Simulation summary

* MnCrAs2 (No. 26): MACE-MPA-0 (machine-learned potential) (remark: without LO-TO splitting) highest optical phonon frequency at Γ 246 cm^-1
* TiZnMnO4 (No. 74): SevenNet-0 (machine-learned potential) bulk modulus B0 143 GPa
* magnesium metagermanate ilmenite: rigid-ion Morse (force field) elastic tensor component C44 63.80 GPa, Poisson's ratio (Voigt–Reuss–Hill average) 0.291, polycrystalline longitudinal sound velocity 7.991 km/s, S-wave velocity of the polycrystalline material 4.340 km/s, elastic Debye temperature θD 670.7 K [measured: longitudinal speed of sound = 7.97 km/s (ilmenite structure, polycrystal), transverse speed of sound = 4.21 km/s (ilmenite structure, polycrystal)]
* Sn4ZnCdO10 (No. 38), ε_biax = +2% in the (010) plane, all other strains zero: DFT-LDA E(ε) − E(0) 11.43 meV atom⁻¹, average of the two in-plane principal stresses (tension taken as positive) 6.622 GPa
* β-Si3N4 (P63/m): HSE06 hybrid DFT theoretical smallest valence-to-conduction band gap at the same k-point 6.008 eV [measured: Si3N4 (c (cubic), Fd-3m): band gap = 4.8 eV]
* Mo3W3B2P2 (No. 38): DFT (PBEsol) density of states within about 0.2 eV of the Fermi energy 0.546 states/eV per atom
* zinc-blende cuprous chloride, -1.5% biaxial strain parallel to (110): GFN1-xTB (tight binding) frequency of the lowest Γ-point optical mode (negative values denote imaginary frequencies) 218.8 cm^-1
* Zn6S5Te (No. 8), +2% strain applied along the [100] axis: DFT (PBE) unit-cell edge length a 20.87 Å, b-axis lattice constant 3.916 Å, cell parameter along the c axis 6.835 Å, density ρ 4.314 g/cm^3, mean distance to the closest neighbouring atom 2.386 Å, shortest Zn nearest-neighbour distance 2.329 Å
* ZnMg5O6 (No. 12): DFT (PBEsol) mean atomic volume 9.4 Å3/atom
* ordered Hf0.25Ti0.75Si2 (No. 38): PET-OMAD-S (machine-learned potential) bulk modulus B0 133 GPa
* TiPtNi (Imm2): PET-OMat-S (machine-learned potential) (remark: without LO-TO splitting) highest optical phonon frequency at Γ 231 cm^-1
* SiSSe, 2D slab, lattice fixed to that of GeSSe: GLLB-SC theoretical smallest valence-to-conduction band gap at the same k-point 2.377 eV
* Al5PtW2 (No. 123): DFT (PBEsol) E_f -0.15 eV/atom
* A15 Mo3Si (Pm-3n): PET-OMat-S (machine-learned potential) E_f -0.33 eV/atom [measured: formation enthalpy = -27.82 kcal/mol (298 K)]
* germanium(II) sulfide (GeS), 2D slab, lattice fixed to that of GeSe: WC conduction-band effective mass 0.28 mₑ
* VTi3O8 (No. 8), -1% biaxial strain parallel to (001): MACE-MPA-0 (machine-learned potential) E(ε) − E(0) 1.995 meV atom⁻¹, average of the two in-plane principal stresses (tension taken as positive) -2.609 GPa
* zinc-blende tin monocarbide (No. 216), +0.8% strain applied along the [110] axis: BLYP E(ε) − E(0) 0.680 meV atom⁻¹, axial stress under uniaxial loading (tensile positive) 1.523 GPa
* GaAl3N4 (Pm), +1.5% biaxial strain in the (001) plane: SevenNet-0 (machine-learned potential) mean atomic volume 11.1 Å3/atom
* Ruddlesden-Popper ZrBa2O4 (No. 139), +1.5% strain applied along the [110] axis: DFT (PBE) unit-cell edge length a 4.248 Å, cell parameter along the c axis 13.52 Å, density ρ 5.855 g/cm^3, mean distance to the closest neighbouring atom 2.274 Å, shortest Zr nearest-neighbour distance 2.123 Å, distance from Zr to its farthest first-shell neighbor 2.124 Å [measured: unstrained ZrBa2O4 (I4/mmm): a = 4.205, c = 13.587 Å (diffraction)]
* VNbHf2O8 (No. 35), -2% strain applied along the [100] axis: DFT (PBEsol) magnetization M 0.17 Bohr magnetons per atom
* WTiN2 (No. 187): DFT (PBEsol) E_f -1.24 eV/atom
* Li2TaNbO6 (R-3), -1.2% biaxial strain in the (0001) plane: DFT (PBEsol) unit-cell edge length a 5.104 Å, cell parameter along the c axis 13.85 Å, density ρ 6.119 g/cm^3, mean distance to the closest neighbouring atom 1.965 Å, shortest Nb nearest-neighbour distance 1.975 Å, distance from Nb to its farthest first-shell neighbor 1.975 Å
* ordered In0.8Al0.2As (No. 160): MACE-MPA-0 (machine-learned potential) elastic tensor component C44 18.94 GPa
* ordered Ge0.25Si0.75 (No. 187), -0.75% biaxial strain parallel to (11-20): GFN1-xTB (tight binding) (remark: without LO-TO splitting) highest optical phonon frequency at Γ 450 cm^-1 [measured: Ge0.25Si0.75 (diamond-type random alloy, Fd-3m): highest zone-centre phonon = 502 cm⁻¹ (film, 300 K, Raman scattering)]
* 1T-SnSe2 (P-3m1): PBE+D3(BJ) (remark: doubtful) low-frequency dielectric constant 22.0 [measured: static permittivity = 23.2 (in the basal plane, infrared reflectivity)]
* hexagonal trisodium antimonide (No. 194), +3% strain applied along the [1-100] axis: DFT (PBEsol) mean atomic volume 29.2 Å3/atom [measured: unstrained Na3Sb (P63/mmc): volume = 29.48 Å³/atom (diffraction)]
* MoS2, sheet, +1.6% biaxial strain in its plane: AM05 valence band maximum below the vacuum level 5.82 eV
* V2CO (R-3m), at 1.5 GPa: DFT (PBEsol) unit-cell edge length a 2.920 Å, cell parameter along the c axis 14.56 Å, density ρ 6.019 g/cm^3, mean distance to the closest neighbouring atom 2.030 Å, shortest V nearest-neighbour distance 1.977 Å, distance from V to its farthest first-shell neighbor 2.188 Å
* titanium (Ti) (No. 229): DFT-LDA density of states within about 0.2 eV of the Fermi energy 2.012 states/eV per atom, Fermi velocity averaged over the Fermi surface 3.234 10⁵ m/s
* AlIn2N3 (No. 164): r2SCAN meta-GGA mean atomic volume 11.2 Å3/atom
* Mn2Y2O7 (No. 227), -1.5% biaxial strain parallel to (001): SCAN max. atomic spin moment ms 2.777 μB
* Al3PAs2 (No. 36): DFT (PBEsol) bulk modulus B0 77 GPa